DFT results

According to PET-OMat-S (machine-learned potential), an atomically thin sheet of tin monoxide (+4% uniaxial strain in its plane, at right angles to a shortest lattice vector) has a 2D uniaxial stress σ (positive in tension) of -0.443 N/m.
At the r²SCAN level, Na2CoCrF7 in C2/m shows a largest atomic spin magnetic moment of 2.900 μB.
According to rSCAN, Ta<sub>2</sub>Nb<sub>4</sub>O<sub>15</sub> in Cm, monoclinic has a theoretical minimum direct band gap of 3.145 eV.
According to PBE, Ag<sub>8</sub>Cu<sub>7</sub>Al in P3m1, trigonal (+0.75% uniaxial strain along [11-20]) has a lattice constant a of 2.815 angstrom, a cell length c of 35.51 angstrom, a theoretical density of 9.040 g/cm³, an average nearest-neighbor distance of 2.688 angstrom, a minimum distance from Al to its nearest neighbors of 2.551 angstrom and a first-shell Al bond distance (max.) of 2.840 angstrom.
At the r²SCAN level, Y<sub>3</sub>InC in Pm-3m, cubic (+2.4% biaxial strain in the (110) plane, other dimensions held) (remark: without LO-TO splitting) shows a highest phonon wavenumber at q = 0 (without LO–TO splitting) of 339 cm-1.
At the PBE+D3(BJ) level, Ba<sub>3</sub>Si<sub>2</sub> in P4<sub>3</sub>2<sub>1</sub>2, tetragonal (remark: without LO-TO splitting) shows a highest phonon wavenumber at q = 0 (without LO–TO splitting) of 343 cm-1.
According to PBEsol, BiNbO4 in Cmmm has an average volume per atom of 14 Å³ per atom. In the lab, BiNbO4 (P-1) shows a volume of 13.55 Å³/atom (diffraction).
At the PBEsol+U level, ZrTi3O8 in P2 shows a theoretical minimum direct band gap of 3.065 eV.
At the GFN1-xTB (tight binding) level, β-tin silicon (+3% uniaxial strain along [110]) (remark: without LO-TO splitting) shows a highest phonon wavenumber at q = 0 (without LO–TO splitting) of 275 cm-1. Experiment gives unstrained Si (Fd-3m) a highest zone-centre phonon of 520.9 cm⁻¹ (Raman).
According to HSE06@PBE, InAlPAs in R3m, rhombohedral has a theoretical E<sub>g</sub> of 2.0 eV.
At the PBE level, Cr<sub>3</sub>As<sub>2</sub>Sb in Pm, monoclinic shows a largest atomic spin magnetic moment of 2.700 μB.
According to PBE+D3(BJ), TlGaSeTe in R3m, rhombohedral has a theoretical density of 6.646 g/cm³, an average nearest-neighbor distance of 2.665 angstrom, a lattice constant a of 4.100 angstrom, a cell length c of 24.75 angstrom and a mean distance between the thallium site and the 4 closest atoms of 2.812 angstrom.
According to PBEsol, ZrNbCN in R3m, rhombohedral (+1% biaxial strain in the (0001) plane) has an average volume per atom of 12 Å³ per atom.
At the r²SCAN level, Sn2GeSe3 in P-3m1 (remark: doubtful: it includes the strain energy of another functional's geometry) shows a formation enthalpy of -0.3 eV/atom.
According to PBEsol, Pb2ZrTiO6 in P4mm (+1.5% uniaxial strain along [100], other dimensions held) has an E<sub>strain</sub> of 1.914 meV per atom and a stress along the uniaxial loading direction (positive for tension) of 3.347 GPa.
At the WC level, ZnAl in R-3m (+2% biaxial strain in the (0001) plane) shows a mean density of states in a window of roughly ±0.2 eV centred on E<sub>F</sub> of 0.319 states/eV per atom and a mean carrier speed at the Fermi energy of 14.11 10⁵ m/s.